{"compound": "CsScMnI6", "space_group": "P312, #149", "method": "CHGNet 0.3.0 (machine-learned potential)", "volume [Å³/atom]": 48}
{"compound": "Ge4SPoTe2", "space_group": "Fmm2, #42", "system": "ε_biax = +0.8% in the (001) plane", "method": "HSE06", "remark": "doubtful: the cell may not be fully relaxed", "lattice constant c [Å]": 8.882, "density [g/cm³]": 5.984, "longest distance from Po to its first shell of neighbours [Å]": 3.150, "strain normal to the (001) plane [%]": -0.152}
{"compound": "Ge3Si2C", "space_group": "Cm, #8", "system": "ε_biax = +2% in the (001) plane", "method": "r2SCAN", "density of states within about 0.2 eV of the Fermi level [states/eV per atom]": 0.056, "energy relative to the unstrained cell [meV/atom]": 9.113, "mean in-plane stress, positive in tension [GPa]": 4.115}
{"compound": "Ag2HfS2Se", "space_group": "C2/m", "method": "PBEsol", "density [g/cm³]": 6.850, "mean distance to the nearest neighbour [Å]": 2.469, "lattice constant a [Å]": 19.16, "lattice constant b [Å]": 3.825, "lattice constant c [Å]": 7.110, "β of the conventional cell [°]": 90.50}
{"compound": "TaMo3SSe7", "space_group": "Pm, #6", "method": "r²SCAN+D3(BJ)", "density of states within about 0.4 eV of the Fermi level [states/eV per atom]": 0.288}
{"compound": "Ga4PAs3", "space_group": "Amm2", "method": "optB88-vdW", "theoretical smallest direct gap [eV]": 0.237, "measured": "Ga4PAs3 (alloy, F-43m): band gap 1.72 eV (film, photoluminescence)"}
{"compound": "LiAlO2", "space_group": "P63/mmc", "method": "rigid-ion Morse (force field)", "volume [Å³/atom]": 10, "measured": "LiAlO2 (P41212): volume 10.43 Å³/atom (345 K, diffraction)"}
{"compound": "Ni2PdAl", "space_group": "P4/mmm, #123", "method": "SevenNet-0 (machine-learned potential)", "shear modulus (Hill average) [GPa]": 57.66, "Young's modulus (Hill average) [GPa]": 154.3, "elastic constant C11 [GPa]": 202.4, "elastic constant C12 [GPa]": 164.5, "elastic constant C13 [GPa]": 125.7, "elastic constant C33 [GPa]": 196.7}
{"compound": "CoRu5Sn6", "space_group": "C2/m, #12", "method": "SevenNet-l3i5 (machine-learned potential)", "bulk modulus [GPa]": 133}
{"compound": "Sc4TeSe5", "space_group": "C2, #5", "method": "PBEsol", "median energy of the optical transitions [eV]": 2.970}
{"compound": "Ca3Mg", "space_group": "Cmcm", "system": "+0.75% uniaxial strain along [001]", "method": "PBEsol", "density of states within about 0.2 eV of the Fermi level [states/eV per atom]": 1.295}
{"compound": "TaMnNiRh", "space_group": "I-4m2, #119", "system": "ε_[001] = -0.75%, uniaxial", "method": "PET-OMat-S (machine-learned potential)", "energy relative to the unstrained cell [meV/atom]": 0.382, "uniaxial stress, positive in tension [GPa]": -1.153}
{"compound": "MnTiSb2", "space_group": "P-3m1, #164", "system": "spin spiral with a rotation angle of 120°", "method": "HSE06", "remark": "doubtful", "energy relative to the parallel start [meV per Mn atom]": 175.2}
{"compound": "Sc5As4Te", "space_group": "Immm, #71", "method": "BEEF-vdW", "density of states within about 0.2 eV of the Fermi level [states/eV per atom]": 0.232}
{"compound": "Hg4STe3", "space_group": "P3m1, #156", "method": "r2SCAN", "bulk modulus [GPa]": 43}
{"compound": "BaAg2", "space_group": "P6/mmm, #191", "method": "WC", "density of states within about 0.2 eV of the Fermi level [states/eV per atom]": 0.415, "mean Fermi velocity [10⁵ m/s]": 5.664}